Q: What does WC give for orthorhombic TlCs₂Cl₃ (#71) (-1.5% (001) biaxial strain)?
A: The calculated band gap is 3.95 eV.

Q: What does DFT-HSE06 give for trigonal Bi₂Sr₂Ba (#164)?
A: The calculated band gap is 0.90 eV.

Task: estimate the DFT-HSE06 result for tetragonal ordered In₀.₅Ga₀.₅P₀.₇₅As₀.₂₅ (#115).
Answer: calculated band gap 1.46 eV

Task: estimate the r2SCANh result for Ba3SSe2 (C2/c) (on the lattice of Pb3SSe2).
Answer: calculated band gap 2.35 eV

Q: What does SCAN0 give for rhombohedral Na₂CsP (#166)?
A: The calculated band gap is 1.61 eV.

Q: What does rev-vdW-DF2 give for monoclinic Al₂SrO₄ (#5) (under biaxial strain of +1.5% in the (010) plane, other dimensions fixed)?
A: The calculated band gap is 3.98 eV.
When unstrained Al2SrO4 (P21) is measured, the band gap is 6.5 eV.

Task: estimate the rVV10 result for trigonal Sn₂GeS₃Se₃ (#156) (remark: doubtful: the gap is so narrow that the bands may be crossed or inverted).
Answer: calculated band gap 0.14 eV

Task: estimate the DFT-PBEsol result for rhombohedral RhIr₃P₄S₄ (#146).
Answer: calculated band gap 1.60 eV

Q: What does HISS give for cubic Ba₃GeN (#221) (keeping the Ba₃SnN lattice)?
A: The calculated band gap is 0.00 eV.

Q: What does DD-r2SCANH give for rhombohedral CdPb₄STe₄ (#166) (-0.8% (0001) biaxial strain)?
A: The calculated band gap is 0.79 eV.

Q: What does DFT-HSE06 give for Au3Sn2Pb (R32)?
A: The calculated band gap is 0.00 eV.

Task: estimate the DFT-HSE06 result for rhombohedral AgNa₄Cl₅ (#166).
Answer: calculated band gap 4.54 eV

Task: estimate the DFT-r2SCAN result for W2B3 (Imm2).
Answer: calculated band gap 0.00 eV

Q: What does revPBE0 give for chalcopyrite CdSiAs₂?
A: The calculated band gap is 2.13 eV.
In experiments on it, the band gap is 1.55 eV (chalcopyrite, 298 K, direct).

Q: What does PBEsol+D3(BJ) give for Ba2Cu3Al (Cm)?
A: The calculated band gap is 0.00 eV.

Task: estimate the SCAN+rVV10 result for orthorhombic ZrAg₂K₂S₄ (#21).
Answer: calculated band gap 2.26 eV